alpha-germanium selenide, two-dimensional (2D) nanosheet, 4L by HSE06@PBE -> electron affinity 3.49 eV [measured: GeSe (Pnma): electron affinity = 4.27 eV (ionisation energy less the band gap)]
HfO2, (100) film, about 8 Å thick by r2SCAN -> electron affinity 2.94 eV
(111)-oriented diamond-cubic germanium surface, H-capped slab of thickness 13.1 Å by PBE -> electron affinity 3.72 eV
Hf2ZrS4Te2 [C2/m], sheet, 2 layers by r2SCAN -> electron affinity 5.07 eV
indium gallium aluminum arsenide InGaAlAs₃, (10-10) thin film, thickness ≈ 7 Å, indices referred to the ordered cell by r2SCAN -> electron affinity 3.86 eV
(010)-oriented β-TaNO surface, film thickness 10.1 Å by WC -> electron affinity 2.53 eV
(010)-oriented GeSi₂N₄ surface [P2₁/m, no. 11], film thickness 6.0 Å by LDA -> electron affinity 4.87 eV
(100)-oriented α-potassium bifluoride surface [I4/mcm, no. 140], film thickness 14.0 Å by LDA -> electron affinity 1.71 eV
(11-20)-oriented CuPt-ordered GaAlAs₂ surface, film thickness 8.0 Å by LDA -> electron affinity 4.38 eV
gallium aluminum nitride GaAlN₂ [P3m1, no. 156], (11-20) facet, film thickness 7.9 Å by PBE -> electron affinity 3.48 eV
molybdenum diselenide, two-dimensional (2D) nanosheet by PW91 -> electron affinity 3.94 eV
(10-10)-oriented hexagonal diamond silicon surface, H-capped slab of thickness 6.7 Å by PBEsol -> electron affinity 3.69 eV
(110)-oriented cubic aluminum arsenide surface, film thickness 22.3 Å by LAK -> electron affinity 4.08 eV [measured: AlAs (F-43m): electron affinity = 3.5 eV (300 K)]
(100)-oriented Rb₄PCl surface [Pmn2₁, no. 31], film thickness 10.7 Å by PBE -> electron affinity 0.84 eV
Sb₄AsTe₄Br [Cm, no. 8], two-dimensional (2D) nanosheet, layer count 1 by vdW-DF-cx (remark: doubtful) -> electron affinity 4.50 eV
(001)-oriented indium monoselenide surface [Pnnm, no. 58], film thickness 10.3 Å by HSE06@PBE -> electron affinity 4.66 eV [measured: InSe (layered, R3m): electron affinity = 4.45 eV (few layers)]
(100)-oriented sodium orthovanadate surface [I-42m, no. 121], film thickness 10.0 Å by PBEsol -> electron affinity 2.53 eV
altaite (lead telluride), (001) facet, film thickness 12.9 Å by r2SCAN -> electron affinity 3.34 eV [measured: PbTe (Fm-3m): electron affinity = 4.6 eV (photoemission)]
(11-20)-oriented 2H-gallium arsenide surface, film thickness 8.0 Å by HSE06@PBE -> electron affinity 3.53 eV [measured: GaAs (F-43m): electron affinity = 4.1 eV]
NbReS4, sheet by HSE06@PBE -> electron affinity 4.12 eV
(11-20)-oriented CsRbClI surface [R3m, no. 160], film thickness 7.7 Å by vdW-DF-cx -> electron affinity 1.19 eV
(11-20)-oriented alpha-lithium aluminate surface, film thickness 11.2 Å by PBEsol -> electron affinity 2.23 eV
magnesium zinc oxide Mg₂ZnO₃ [P-3m1, no. 164], (11-20) facet, film thickness 7.5 Å by HSE06 -> electron affinity 2.76 eV
(11-20)-oriented 9R-zinc sulfide surface, film thickness 5.6 Å by HSE06+D3(BJ) -> electron affinity 2.93 eV [measured: ZnS (zincblende, F-43m): electron affinity = 3.9 eV]
gallium aluminum antimonide GaAlSb₂ [R3m, no. 160], (11-20) facet, film thickness 4.4 Å by PBE -> electron affinity 3.81 eV
(110)-oriented Rb₃BrI₂ surface [P4/mmm, no. 123], film thickness 9.1 Å by vdW-DF-C09 -> electron affinity 1.24 eV
AlGa₃Se₂S₂, two-dimensional (2D) nanosheet by HSE06@PBE (remark: doubtful) -> electron affinity 3.35 eV
BiSb3Se3Te3 [Pm], sheet, 1 layer by HSE06@PBE (remark: doubtful) -> electron affinity 4.04 eV
boron nitride [P-6m2, no. 187], two-dimensional (2D) nanosheet, layer count 1 by LDA -> electron affinity 1.65 eV [measured: BN (cubic, F-43m): electron affinity = -0.3 eV]
(110)-oriented cubic boron phosphide surface, film thickness 7.9 Å by HSE06 -> electron affinity 4.85 eV
silicon disulfide [P2₁/c, no. 14], two-dimensional (2D) nanosheet, layer count 1 by LDA -> electron affinity 3.54 eV
CsKF2 [P4/mmm], (110) surface, 8.8 Å film by RPBE -> electron affinity 0.85 eV